First-principles data

Compound; Space group; System; Theory; Remark; Result; measured
Föppl-structure lithium peroxide; -; -; r2SCANh, of the electrons alone, at long wavelengths; -; "birefringence 0.269; refractive index 1.653"; -
beta-silver aluminate; -; -; hybrid DFT (HSE06); -; volume 13 Å³ per atom; volume 12.73 Å³/atom (diffraction)
Ti₈O₁₃; R-3; -; r2SCAN+U+rVV10; -; net moment 0.0 μB per atom; -
ordered Mn₅Ge₁.₅Si₁.₅; P-62m; -; DFT (r2SCAN); -; "density 6.65 g/cm³; energy above competing phases 13 meV/atom; cohesive energy 3.89 eV/atom; states at Fermi level 0.37 per eV per atom"; -
Cu₅Sn₂; Cmcm; -; DFT (r2SCAN); -; "width of the hyperbolic range of photon energy 0.00 eV; chroma C* 6; lightness L* 85.5; redness a* 5; yellowness b* 3; least plasma energy over polarisations 6.83 eV"; -
YGaN₂; Pmc2₁; -; hybrid DFT (HSE06); -; lattice thermal conductivity in its best direction at 300 K by the Boltzmann equation in HSE06 20.74 W/(m K); -
HfFeAl; Cmcm; (112) surface plane; DFT (r2SCAN); -; surface energy 2.3 J/m²; -
AgAl5Te8; P-42m; -; r2SCAN+rVV10; -; energy of formation -0.5 eV per atom; -
CdBeSe₂; Pna2₁; -; r2SCANh; -; net moment 0.0 μB per atom; -
TaVB₃; Cmcm; (101) surface plane; DFT (r2SCAN); -; surface energy 2.8 J/m²; -
ordered ScSe₀.₅S₀.₅; P4/mmm; -; DFT (r2SCAN); -; volume 19 Å³ per atom; -
MnFeAl₂; P4/mmm; -; DFT (r2SCAN); -; "shear modulus 77 GPa; Young's modulus 189 GPa"; -
AgCu2TaS4; P-42m; -; r2SCANh; -; static permittivity 5; -
Ti₂Pt; Fd-3m; -; DFT (r2SCAN); -; volume 17 Å³ per atom; -
AlGe₂Bi; Cc; -; r2SCAN+rVV10; -; "least Grüneisen parameter of a zone-centre line above 50 cm⁻¹ -2.00; highest zone-centre line's Grüneisen parameter 1.40; highest Raman-active line's slope with pressure 9.20 cm⁻¹ per GPa; highest zone-centre line's slope with pressure 9.20 cm⁻¹ per GPa; highest vibration at Γ, without the longitudinal shift 368 cm⁻¹; bulk modulus under hydrostatic pressure 56 GPa"; -
Li₂PbGeO₄; I-42m; -; hybrid DFT (HSE06); -; "computed least direct gap 4.35 eV; computed band gap with spin-orbit coupling 3.33 eV"; -
NaScSnO₄; Pmc2₁; -; HSEsol, of the electrons alone, at long wavelengths; -; "birefringence 0.112; refractive index 1.893"; -
stannite Cu2ZnGeSe4; I-42m; -; DFT (r2SCAN); -; "shear modulus 30 GPa; Young's modulus 79 GPa"; -
Cu₂InAlO₄; P-3m1; -; PBEsol, with HSE06's band energies; -; "acoustic phonons' share of the holes' resistance, to the nearest 5% 5 %; momentum relaxation time of holes 19 fs; hole mobility along c, where the crystal is tetragonal, trigonal or hexagonal 3 cm²/(V s); hole mobility from full matrix elements, along the best axis 17 cm²/(V s); size of the Seebeck coefficient with 10¹⁸ holes per cm³, by that model 710 μV/K; holes' density-of-states mass on HSE06's bands 9.33 mₑ"; -
Al₂MoO₆; P4₂/mnm; -; DD-r2SCANH with spin-orbit coupling; -; excess of the least direct gap over the band gap by DD-r2SCANH 0.00 eV; -
CuGa₃As₂Se₂; P-4m2; -; hybrid DFT (HSE06); -; "complexity factor of the electrons in HSE06 0.9; electron mass in HSE06, in the lightest direction 0.09 mₑ; electron mass in HSE06, in the heaviest direction 0.09 mₑ; least vertical distance from the electrons' band to the next, near its edge, in HSE06 0.96 eV; assured complexity factor of the electrons in HSE06 0.9; assured density-of-states mass of the electrons in HSE06 0.08 mₑ"; -
Cd₂InBi₅; Cm; -; r2SCAN+rVV10, with independent particles; -; "film's extinction coefficient k at 193 nm 1.93; film's refractive index n at 193 nm 0.49"; -
Mn₃WO₆; R-3; -; DFT (r2SCAN); -; net moment 0.0 μB per atom; -
Cu₂MgGeSe₄; I-42m; -; r2SCAN+rVV10 with independent particles and HSE06's gap; -; "spread of the onset of absorption between polarisations 0.09 eV; electronic permittivity by independent particles 8.10; limiting solar efficiency of a film 500 nm thick 31.7 %; absorption coefficient at 589 nm 10.56 per μm"; -
FePd₅; Cmmm; (010) surface plane; DFT (r2SCAN); -; surface energy 1.6 J/m²; -
hollandite-type KAlTi₃O₈; Cm; (010) surface plane; DFT (r2SCAN); -; surface energy 1.5 J/m²; -
chalcopyrite zinc germanium phosphide; I-42d; donors: 5, acceptors: 5, bias: 0.7; Kwant, on bands from HSE06 with spin-orbit coupling; for an indirect gap, without phonons; tunnelling current at a reverse bias of 0.7 V -0.4 log₁₀ of A/cm²; -
Ca4ZnSe5; R3m; -; HSEsol; -; "computed least direct gap 2.42 eV; density 3.23 g/cm³; energy above competing phases 323 meV/atom"; -
Ca₃Bi₂Te₆; R-3m; (0001) surface plane; DFT (r2SCAN); -; surface energy 0.0 J/m²; -
wurtzite zinc telluride; P6₃mc; -; r2SCAN+rVV10; -; volume 28 Å³ per atom; volume 27.59 Å³/atom (diffraction)
AgAu₇; Fm-3m; -; DFT (r2SCAN); -; volume 18 Å³ per atom; -
CaFe₃O₅; Cmcm; -; r2SCAN+U; -; "largest atomic moment 3.87 μB; magnetisation 0.00 T; lead of parallel spins over the best other order -102 meV per magnetic atom"; ordered moment 4.124 μB (for Fe, 5 K, neutron powder diffraction)